{"compound": "HfO2", "space_group": "P42/nmc", "system": "(100) surface, 8.9 Å film", "method": "vdW-DF-cx", "electron affinity χ [eV]": 1.70, "measured": "HfO2 (phase not stated): electron affinity 2.7 eV"}
{"compound": "Al2InGaSe4", "system": "freestanding sheet", "method": "HSE06@PBE", "remark": "doubtful", "electron affinity χ [eV]": 3.56}
{"compound": "SnBiSbS4", "system": "freestanding sheet", "method": "DFT (PBEsol)", "remark": "doubtful", "electron affinity χ [eV]": 5.20}
{"compound": "rhombohedral tungsten disulfide", "system": "freestanding sheet, N = 2 layers", "method": "PBE+D3(BJ)", "remark": "doubtful", "electron affinity χ [eV]": 3.81}
{"compound": "rutile magnesium fluoride(110) surface", "space_group": "P42/mnm, #136", "system": "9.8-Å-thick slab", "method": "PBE0", "electron affinity χ [eV]": 1.94}
{"compound": "GaAl2N3", "system": "(010) film, about 14 Å thick ({110} on the underlying cubic axes), with In for the outermost Al", "method": "DFT-LDA", "electron affinity χ [eV]": 4.52}
{"compound": "WMoS2Se2", "space_group": "Cm, #8", "system": "freestanding sheet, N = 2 layers", "method": "DFT-LDA", "remark": "doubtful", "electron affinity χ [eV]": 4.22}
{"compound": "boron nitride (BN)", "space_group": "P-6m2, #187", "system": "freestanding sheet, layer count 1", "method": "DFT-LDA", "electron affinity χ [eV]": 1.47, "measured": "BN (cubic, F-43m): electron affinity -0.3 eV"}
{"compound": "AlSb", "space_group": "F-43m", "system": "(110) surface, 17.6 Å film", "method": "HSE06@PBE", "electron affinity χ [eV]": 3.85, "measured": "electron affinity 3.65 eV (single crystal, (110) face, photoelectric threshold minus gap)"}
{"compound": "In2GaPAs2(11-20) surface", "space_group": "P3m1, #156", "system": "4.2-Å-thick slab", "method": "DFT (PBE)", "electron affinity χ [eV]": 3.62}
{"compound": "TiWO5", "space_group": "Pmn21", "system": "(100) surface, 7.6 Å film", "method": "revPBE", "electron affinity χ [eV]": 4.52}
{"compound": "PbZnSSe(10-10) surface", "space_group": "P63mc, #186", "system": "6.8-Å-thick slab", "method": "r2SCAN meta-GGA", "electron affinity χ [eV]": 3.29}
{"compound": "GaAlN2", "system": "(11-20)-oriented film, ~8 Å thick, outermost Ga replaced by In", "method": "HSE06@PBE", "electron affinity χ [eV]": 3.69}
{"compound": "Sc4SeS5", "system": "sheet", "method": "DFT-LDA", "remark": "doubtful", "electron affinity χ [eV]": 5.51}
{"compound": "In2AlSb3(11-20) surface", "space_group": "P3m1, #156", "system": "6.8-Å-thick slab", "method": "DFT-LDA", "electron affinity χ [eV]": 4.57}
{"compound": "rubidium hexafluoroantimonate (RbSbF6)", "space_group": "R-3, #148", "system": "(11-20) facet, 11.6-Å-thick slab", "method": "HSEsol", "electron affinity χ [eV]": 3.88}
{"compound": "PbCdI4", "space_group": "P2/m, #10", "system": "freestanding sheet, layer count 1", "method": "PBE+D3(BJ)", "electron affinity χ [eV]": 3.83}
{"compound": "germanium monosulfide (GeS)", "space_group": "R3m, #160", "system": "(11-20) facet, 7.5-Å-thick slab", "method": "DFT (PBE)", "electron affinity χ [eV]": 3.90, "measured": "GeS (Pnma): electron affinity 4.11 eV (photoemission ionisation energy minus band gap)"}
{"compound": "germanium-I(111) surface", "system": "13.3 Å thick hydrogen-passivated film", "method": "DFT-LDA", "electron affinity χ [eV]": 3.40}
{"compound": "Janus SnSSe", "space_group": "P3m1", "system": "sheet, 4 layers", "method": "PBE+D3(BJ)", "remark": "doubtful", "electron affinity χ [eV]": 5.04}
{"compound": "SnPtS2Se2", "space_group": "Pm, #6", "system": "freestanding sheet, layer count 1", "method": "r2SCAN meta-GGA", "remark": "doubtful", "electron affinity χ [eV]": 4.63}
{"compound": "MoWS4", "space_group": "C2/m", "system": "sheet, 2 layers", "method": "vdW-DF-C09", "electron affinity χ [eV]": 4.16}
{"compound": "Bi3Sb3SeS2Te6", "system": "freestanding sheet", "method": "HSE06@PBE", "remark": "doubtful", "electron affinity χ [eV]": 3.78}
{"compound": "Ge5Si(100) surface", "space_group": "I-4m2, #119", "system": "4.0 Å thick hydrogen-passivated film", "method": "PBE0@PBE", "electron affinity χ [eV]": 2.44}